Experimentally, TeO2 (P41212) has a refractive index of 2.35. Experimentally, TeO2 (tellurite, Pbca) has a size of the birefringence of 0.35 (single crystal, at 671 nm).
Q: What does HSE06 with independent particles, at long wavelengths give for γ-TeO2 (space group P212121) (wavelength: 193)?
A: The long-wave refractive index by independent particles on HSE06's bands is 2.01 and the long-wave birefringence by independent particles on HSE06's bands is 0.073.

Task: estimate the r2SCAN+U result for Cs2Ni2(SeO4)3 (space group P2_13, no. 198).
Answer: magnetic moment 0.00 μB per atom

In the lab, AgCl (Fm-3m) shows a volume of 21.33 Å³/atom (diffraction).
Task: estimate the r²SCAN result for AgCl (space group P63/mmc).
Answer: volume 21.4 Å³ per atom

Task: estimate the r2SCAN+rVV10 result for Pt2HfS6 (space group P-31m, no. 162).
Answer: formation energy -0.81 eV per atom